Computed values

Within M06-SX, ordered Ge₀.₂₅Si₀.₇₅ (space group R3m) is found to have a calculated minimum vertical band gap of 1.758 eV.

Within DFT-r2SCAN, calcite-type ZnCO₃ (at a pressure of 6 GPa) is found to have a lattice parameter a of 4.610 Å, a lattice parameter c of 14.60 Å, a ρ of 4.649 g/cm³, an average nearest-neighbour interatomic distance of 1.439 Å, a minimum first-shell distance around C of 1.281 Å and a longest C–neighbour distance in the first coordination sphere of 1.281 Å. As measured, ZnCO3 (R-3c) at ambient pressure has a density of 4.4 g/cm³ (298 K). As measured, ZnCO3 (smithsonite, R-3c) at ambient pressure has a = 4.653, c = 15.026 Å.

Within DFT-PBEsol, Mg₂LaSc₃Zr₂O₂ (space group Fmmm) is found to have a V/N of 18.7 A^3/atom.

SrRhGe₂Si (space group I4mm) was studied in DFT-r2SCAN, where its resistivity ρ at 300 K equals 25.2 μΩ·cm.

Within PET-OMat-S (machine-learned potential), ordered Sr₁.₅Ca₀.₅Rh₃Mg (space group R3m) is found to have a V/N of 20.2 A^3/atom.

Within DFT-r2SCAN, IrCu₈ (space group I4/mmm) (-1.5% strain applied along the [110] axis) is found to have an average transverse strain of 0.671 %.

cubic antiperovskite Ca3GeO (space group Pm-3m) (at 2 GPa) was studied in B3PW91, where its calculated minimum vertical band gap equals 0.815 eV. Experimentally, Ca3GeO (Imma) has an optical gap of 0.8 eV (from a Tauc plot for a direct gap, at room temperature, by diffuse reflectance, on a pressed powder).

Within PET-OMat-S (machine-learned potential), ZnSnBi₂ (space group I4̄2d) is found to have a V/N of 36.3 A^3/atom.

Within DFT-PBEsol, chalcopyrite ZnSnP2 (space group I-42d) (+1% biaxial strain in the (001) plane) is found to have an E_strain of 1.413 meV per atom and a mean in-plane stress σ∥ (positive = tensile) of 1.054 GPa.

Rb₂CuAgZn₂Se₄ (space group C2/m) (-0.8% strain applied along the [100] axis) was studied in DFT-PBEsol, where its lowest optical-branch frequency at the BZ center (negative for an imaginary mode) equals 13.25 cm^-1, its average high-frequency dielectric constant equals 5.843 and its n∞ (orientational average) equals 2.417.

Within DFT-HSE06, Rb₂NaTa₃O₉ (space group P3̄m1) is found to have a calculated minimum vertical band gap of 3.778 eV.

Within HISS, ordered VMo₀.₇₅W₀.₂₅ (space group Fmmm) is found to have a near-Fermi-level density of states (DOS, window half-width ≈ 0.2 eV) of 0.627 states/eV per atom.

Within DFT (LDA), RbNaCdO₂ (space group C2/m) is found to have a conduction-band effective mass of 0.27 m_0.

MnCuZn₆ (space group P4/mmm) ((001) in-plane biaxial strain of +2%) was studied in optB88-vdW (remark: doubtful), where its spin polarization near the Fermi level equals -22.79 %.

Within DFT-r2SCAN, W₂IrCo (space group I4/mmm) (remark: without LO-TO splitting) is found to have a highest phonon wavenumber at q = 0 (without LO–TO splitting) of 240 cm^-1.

Ti₅Mo (space group P4/mmm) was studied in PET-OMat-S (machine-learned potential), where its E_f equals 0.02 eV atom⁻¹.